crystal  symmetry  system  theory  remark  result  measured
bcc Fe  -  -  PBEsol  -  C12 168.4 GPa; C44 121.7 GPa; highest spin magnetic moment among all atomic sites 2.103 μB  C12 141 GPa (α, single crystal), C44 112 GPa (bcc, extrapolated to 0 K), ordered moment 2.2 μB (for Fe, neutron scattering)
full-Heusler Co2MnGa  -  -  r2SCAN  -  C12 151.5 GPa; C44 157.6 GPa; highest spin magnetic moment among all atomic sites 2.949 μB; Hill-averaged Poisson ratio 0.270; longitudinal wave velocity of the polycrystalline aggregate 6.046 km/s; transverse elastic wave velocity in the polycrystal 3.395 km/s  ordered moment 3 μB (L21, for Mn)
IrMn  P4/mmm  -  PBE  not the ground state  C12 63.83 GPa; C13 178.7 GPa; C33 450.6 GPa; C44 219.0 GPa; highest spin magnetic moment among all atomic sites 1.415 μB; Hill-averaged Poisson ratio 0.224  -
CsCl-type FeRh  -  -  PBEsol  -  C12 195.2 GPa; C44 125.2 GPa; highest spin magnetic moment among all atomic sites 3.118 μB; Hill-averaged Poisson ratio 0.332; longitudinal wave velocity of the polycrystalline aggregate 5.824 km/s; transverse elastic wave velocity in the polycrystal 2.921 km/s  ordered moment 3 μB (CsCl structure, for Fe, neutron scattering)
Co  Fm-3m  -  r2SCAN  -  C12 175.0 GPa; C44 170.8 GPa; highest spin magnetic moment among all atomic sites 1.958 μB; Hill-averaged Poisson ratio 0.280; longitudinal wave velocity of the polycrystalline aggregate 6.313 km/s; transverse elastic wave velocity in the polycrystal 3.492 km/s  C12 160 GPa (298 K), C44 92 GPa (298 K), Poisson's ratio 0.337 (β (fcc), 298 K); Co (P63/mmc): longitudinal speed of sound 5.73 km/s (polycrystal), transverse speed of sound 3.1 km/s (293 K); Co (cubic close-packed (fcc), nanocrystalline, Fm-3m): ordered moment 1.8 μB (film, 21.6 nm, for Co, 300 K, SQUID magnetometry)
MnFe  Pm-3m  -  LDA  -  C12 249.0 GPa; C44 179.5 GPa; highest spin magnetic moment among all atomic sites 1.565 μB; Hill-averaged Poisson ratio 0.323; longitudinal wave velocity of the polycrystalline aggregate 7.043 km/s; transverse elastic wave velocity in the polycrystal 3.598 km/s  -
CoCu  P-6m2  -  PBE  -  C12 150.3 GPa; C13 85.71 GPa; C33 279.5 GPa; C44 45.05 GPa; highest spin magnetic moment among all atomic sites 1.608 μB; Drude plasma energy ħω_p averaged over directions 6.379 eV  -
L12 MnPt3  Pm-3m  -  r2SCAN  -  C12 182.8 GPa; C44 120.2 GPa; highest spin magnetic moment among all atomic sites 4.043 μB; Hill-averaged Poisson ratio 0.315; longitudinal wave velocity of the polycrystalline aggregate 4.486 km/s; transverse elastic wave velocity in the polycrystal 2.329 km/s  ordered moment 3.64 μB (Cu3Au type, for Mn)
infinite-layer CaFeO2  P4/mmm  in the unit cell of CaCuO2  WC  -  C12 90.06 GPa; C13 47.29 GPa; C33 167.4 GPa; C44 56.34 GPa; highest spin magnetic moment among all atomic sites 2.908 μB; Hill-averaged Poisson ratio 0.222  -
γ-Ni  -  -  PBEsol  -  C12 182.7 GPa; C44 146.0 GPa; highest spin magnetic moment among all atomic sites 0.591 μB  C12 153 GPa (298 K), C44 124.7 GPa (cubic, single crystal, 298 K), ordered moment 0.6 μB (for Ni, reduced to saturation at 0 K)
Mn  Im-3m  -  PBE  not the ground state  C12 241.8 GPa; C44 140.1 GPa; highest spin magnetic moment among all atomic sites 0.812 μB; Hill-averaged Poisson ratio 0.393  Mn (cubic): Poisson's ratio 0.24; Mn (α (A12), I-43m): ordered moment 0.5 μB (for Mn, 24g2 site)
ZrVN2  P4/mmm  -  PBE  not the ground state  C12 193.6 GPa; C13 86.96 GPa; C33 510.4 GPa; C44 111.9 GPa; highest spin magnetic moment among all atomic sites 1.335 μB; Hill-averaged Poisson ratio 0.248  -